Simulation summary

PBE+D3(BJ) predicts that SnSSe (P2/m) has a frequency of the lowest Γ-point optical mode (negative values denote imaginary frequencies) of 63.73 cm^-1.
DFT-PBE predicts that Y2Co2Hg (P4/mbm) has a net spin moment of 0.26 μB/atom.
DFT (LDA) gives TiWO5 (I4mm) (remark: without LO-TO splitting) a highest phonon wavenumber at q = 0 (without LO–TO splitting) of 1045 cm^-1.
DFT (LDA) predicts that NbZrC2 (P4/mmm) has a density of states within about 0.2 eV of the Fermi energy of 0.306 states/eV per atom.
DFT (r2SCAN) gives Nb3CoNi4Si4 (Pm) a cell volume per atom of 12.8 A^3/atom.
PET-OMat-S (machine-learned potential) gives PtCoB2 (P21/m) a frequency of the lowest Γ-point optical mode (negative values denote imaginary frequencies) of 65.35 cm^-1.
DFT-PBE gives rock-salt PbTe (uniaxially strained by +2.4% along [001]) a cell volume per atom of 36.4 A^3/atom. Experimentally, unstrained PbTe (Fm-3m) has a volume of 33.36 Å³/atom (120 K, diffraction).
DFT (LDA) predicts that ZnSiN2 (P-6m2) (remark: doubtful: it includes the strain energy of another functional's geometry) has a formation enthalpy of 0.10 eV atom⁻¹.
DFT (LDA) gives cubic CsGeCl3 (Pm-3m) a formation enthalpy of -1.56 eV atom⁻¹.
DFT (r2SCAN) gives α-Ga2O3 (R-3c) (-2% uniaxial strain along [0001]) a lattice constant a of 5.022 Å, a unit-cell edge length c of 13.20 Å, a density of 6.476 g/cm^3, a mean NN distance of 1.928 Å, a d_min(O–first shell) of 1.928 Å and a longest O–X distance (X = first-shell neighbor) of 2.069 Å. As measured, unstrained Ga2O3 (corundum, R-3c) has a density of 6.44 g/cm³ (calculated from unit cell). As measured, unstrained Ga2O3 (α, corundum, R-3c) has a = 4.983, c = 13.423 Å.
SCAN predicts that Li2CdSi (P-6m2) has a formation enthalpy of 0.31 eV atom⁻¹.
DFT-PBE gives theta-TaN (remark: without LO-TO splitting) a highest phonon wavenumber at q = 0 (without LO–TO splitting) of 529 cm^-1.
hybrid DFT (HSE06) predicts that Al2NI (P-6m2) has a theoretical E_gap of 0.00 eV.
DFT-PBEsol gives ScTiAl2O6 (P-3m1) (on the lattice of ScYAl2O6) a net spin moment of 0.10 μB/atom.
DFT-PBE gives HfTiSi4 (F222) a density of states within about 0.2 eV of the Fermi energy of 0.343 states/eV per atom.
CHGNet 0.3.0 (machine-learned potential) gives CsCl-type FeAl (biaxial ε_∥ = +1%, (001) plane) a strain energy of 1.145 meV per atom and an average in-plane stress (tensile positive) of 1.325 GPa.